Calculated properties

When Cu3SSe2 (P3m1) is calculated with SevenNet-l3i5 (machine-learned potential), the ΔEf is -0.15 eV/atom.
We ran MACE-MPA-0 (machine-learned potential) on cubic CaO3Ta (Pm-3m, No. 221) and found that its ΔEf is -2.92 eV/atom.
We ran SCAN on tetragonal Al3NiRu (I4mm, No. 107) (remark: doubtful: it includes the strain energy of another functional's geometry) and found that its ΔEf is -0.74 eV/atom.
We ran PBEsol+D3(BJ) on orthorhombic Br2CaIRb (Pmma, No. 51) and found that its ΔEf is -2.11 eV/atom.
When rhombohedral BiLaO6V2 (R32, No. 155) is calculated with PBEsol, the ΔEf is -2.42 eV/atom.
We ran PET-OMat-S (machine-learned potential) on NaAg3I4 (P-43m) and found that its ΔEf is -0.61 eV/atom.
We ran PBEsol on trigonal AlNO4 (P3121, No. 152) (remark: doubtful: it includes the strain energy of another functional's geometry) and found that its ΔEf is -1.04 eV/atom.
We ran LDA on rhombohedral scandium orthoaluminate (R32, No. 155) and found that its ΔEf is -3.64 eV/atom.
We ran PBE on trigonal Ag6Au5Sb3 (P3m1, No. 156) (remark: doubtful: it includes the strain energy of another functional's geometry) and found that its ΔEf is 0.18 eV/atom.
We ran LDA on BN (P63/mmc) and found that its ΔEf is -1.76 eV/atom. Experiment gives it a formation enthalpy of -250 kJ/mol, or -1.3 eV/atom (298 K, NIST-JANAF thermochemical tables).
We ran r2SCAN on monoclinic MoN4NbTi2 (P2/m, No. 10) (remark: doubtful: it includes the strain energy of another functional's geometry) and found that its ΔEf is -1.30 eV/atom.
When beta-Sn3N4 (P63/m) is calculated with PBEsol+D3, the ΔEf is 0.11 eV/atom.
We ran LDA on VCuBr2F (P2/m) (remark: doubtful: it includes the strain energy of another functional's geometry) and found that its ΔEf is -0.98 eV/atom.
When cubic BaCeNaO6Sb (F-43m, No. 216) is calculated with SCAN (remark: doubtful: it includes the strain energy of another functional's geometry), the ΔEf is -2.69 eV/atom.
When orthorhombic BCoNi (Fmmm, No. 69) is calculated with PBE (remark: doubtful: it includes the strain energy of another functional's geometry), the ΔEf is -0.24 eV/atom.
When cubic CCoGe2Ti3 (Fd-3m, No. 227) is calculated with PBE, the ΔEf is -0.73 eV/atom.
When tetragonal Hg2Mn3O5 (I4/mmm, No. 139) is calculated with PBEsol, the ΔEf is -1.00 eV/atom.
When orthorhombic HfN6Ta3Ti2 (Pmm2, No. 25) is calculated with PBE, the ΔEf is -1.29 eV/atom.
When ilmenite NaBiO3 (R-3) is calculated with optB88-vdW, the ΔEf is -1.27 eV/atom.
We ran PET-OMAD-S+D3(BJ) (machine-learned potential) on rhombohedral ordered GaTe0.5Se0.5 (R3m, No. 160) and found that its ΔEf is -0.36 eV/atom.
When tetragonal Ba2MnO7Sn2 (P-421m, No. 113) is calculated with PBE+U, the ΔEf is -2.40 eV/atom.
When hexagonal ordered Sn0.5Ge0.5 (P63/mmc, No. 194) is calculated with PET-MAD-S 1.6 (machine-learned potential), the ΔEf is 0.33 eV/atom.
When trigonal CHfN2Ti2 (P-3m1, No. 164) is calculated with PET-OMat-S (machine-learned potential), the ΔEf is -1.52 eV/atom.
When rhombohedral CoPtSi4 (R-3m, No. 166) is calculated with PBE, the ΔEf is -0.46 eV/atom.